Zn2CdTe3 (#156), at 1.5 GPa; PET-OMat-S (machine-learned potential); cell volume per atom: 30.6 Å³/atom
Pd2Ag3 (R-3m); EAM (force field); cell volume per atom: 16.0 Å³/atom
In3MgBa2 (#8), at 1 GPa; DFT-r2SCAN; cell volume per atom: 32.1 Å³/atom
Cu2InYO4 (#164), 1 + 1 superlattice; PET-OMAD-S+D3(BJ) (machine-learned potential); cell volume per atom: 14.1 Å³/atom
CuLaMgP2 (#8); PET-OMAD-S (machine-learned potential); cell volume per atom: 19.9 Å³/atom
NiRbSe2 (#119); r²SCAN+rVV10; cell volume per atom: 24.9 Å³/atom
Ga2ZnMgBa (#119), -1% uniaxial strain along [110]; MACE-MPA-0 (machine-learned potential); cell volume per atom: 24.4 Å³/atom
GaAgZr (#216); DFT-PBEsol; cell volume per atom: 19.9 Å³/atom
MgCd3S2Te2 (Amm2); DFT (LDA); cell volume per atom: 28.4 Å³/atom
YRhZn (Cmcm); r²SCAN+SOC; cell volume per atom: 18.8 Å³/atom
zinc-blende GaP (F-43m); PET-OMAD-S (machine-learned potential); cell volume per atom: 20.1 Å³/atom; vs observed: volume 20.24 Å³/atom (diffraction)
Cd4Hg4S7Se (P3m1); r²SCAN+D4+SOC; cell volume per atom: 25.7 Å³/atom
Ru2CaSrSi2 (#99); PET-OMAD-S (machine-learned potential); cell volume per atom: 20.8 Å³/atom
scandium tantalate (#119), -0.75% uniaxial strain along [001]; PET-OMAD-S (machine-learned potential); cell volume per atom: 13.0 Å³/atom
AgAuBaGe2 (#22); HISS+SOC; cell volume per atom: 22.6 Å³/atom
Al5CuRh2 (#6); BEEF-vdW; cell volume per atom: 14.4 Å³/atom